compound	symmetry	case	experimental value	functional	remark	result
ordered W0.5Mo0.5Co3	P-6m2, No. 187	uniaxial strain ε = -1% along [0001]	-	PBE	-	total magnetic moment per atom 0.23 μB per atom
InAl2B2N5	R3m	-	-	revPBE	-	m_h* (harmonic average over directions) 0.710 mₑ
Cu4CdO5	I-4m2, No. 119	-	-	r2SCAN	-	DOS within ~0.2 eV of E_F 0.986 states/eV per atom
CuCo	Fd-3m, No. 227	-	-	PET-OMat-S (machine-learned potential)	-	cell volume per atom 11.3 Å³/atom
ordered Mg0.25Hg0.5Zn0.25O	Pmmm, No. 47	-	-	r2SCAN	-	ΔH_f -1.03 eV/atom
boron phosphide	P-6m2, No. 187	-	BP (zinc blende, F-43m): highest zone-centre phonon 794 cm⁻¹ (300 K, Raman scattering)	rev-vdW-DF2	without LO-TO splitting	ω_max(Γ) 966 cm^-1
Zn2MnLa	P4/mmm, No. 123	uniaxial strain ε = -2% along [100]	-	PBEsol	-	DOS within ~0.2 eV of E_F 0.776 states/eV per atom; spin polarization near E_F -9.91 %; maximum site-projected spin moment 3.315 μB; strain energy E_s 0.632 meV atom⁻¹; uniaxial tensile stress (negative in compression) -0.533 GPa
AlFeLa2O6	Fm-3m, No. 225	7.5 GPa	-	SevenNet-0 (machine-learned potential)	-	cell volume per atom 11.2 Å³/atom
PbGe7	Pmm2	-	-	rev-vdW-DF2	-	calculated energy band gap 0.00 eV
ordered SnSe0.75S0.75Te0.5	-	atomically thin sheet	-	PBE+D3(BJ)	doubtful	E_vac − E_F 5.28 eV
ordered GaP0.5As0.5	Ima2, No. 46	-	-	LDA	-	total energy with respect to the P-4m2-ordered phase 0.759 meV atom⁻¹
W3Nb2	Fmmm, No. 69	biaxial ε_∥ = -1.5%, (001) plane	-	PBEsol	-	DOS within ~0.2 eV of E_F 0.494 states/eV per atom; strain energy E_s 10.09 meV atom⁻¹; ⟨σ_∥⟩ (tension positive) -6.689 GPa
PbSr3F8	Pm-3m, No. 221	-	-	LDA (VWN)	-	CBM effective mass 1.04 mₑ
ordered SnS1.25Se0.75	Cm, No. 8	Cm configuration, 33% heteroatomic pairs	-	PBE+D3(BJ)	-	cell volume per atom 23.7 Å³/atom
TeSe5	C2, No. 5	+2.4% equibiaxial strain in (001), other strain components zero	-	PBE+D3(BJ)	-	calculated minimum direct energy gap 0.340 eV
Sc2H3P3O9	P63/m	+3.6% biaxial strain in the (0001) plane, other dimensions held	-	HSE03	-	calculated minimum direct energy gap 6.279 eV
Sn3SSeTe	I4mm, No. 107	biaxial ε_∥ = -1%, (100) plane	-	PBEsol	-	cell volume per atom 27.0 Å³/atom
perovskite cesium cadmium fluoride	-	-	-	PBEsol	doubtful	m_h* (harmonic average over directions) 1.016 mₑ
ordered Cd0.5Zn0.5Se0.5Te0.25S0.25	P31m, No. 157	-	-	PBE+D3(BJ)	-	m_h* (harmonic average over directions) 0.261 mₑ
ordered Ba0.5Sr0.5TaO3	Amm2, No. 38	8 GPa	-	PBE	-	unit cell dimension a 7.704 angstrom; unit-cell parameter b 3.136 angstrom; length of lattice vector c 10.76 angstrom; mass density 8.723 g/cm3; average nearest-neighbor distance 2.155 angstrom; shortest center-to-vertex distance in the O coordination polyhedron 1.999 angstrom
Ge11Si	Cm	-	-	PBE	-	ΔH_f 0.01 eV/atom
ordered Cd0.5Zn0.5F2	-	atomically thin sheet, uniaxially strained by +1.2% along a shortest lattice vector	-	LAK	-	conduction band minimum below the vacuum level 4.49 eV
marcasite-type osmium diantimonide	-	-	volume 20.95 Å³/atom (diffraction)	PBEsol	-	cell volume per atom 21.3 Å³/atom
zinc silicon phosphide	P4/mmm, No. 123	-	-	MACE-MPA-0 (machine-learned potential)	-	cell volume per atom 15.4 Å³/atom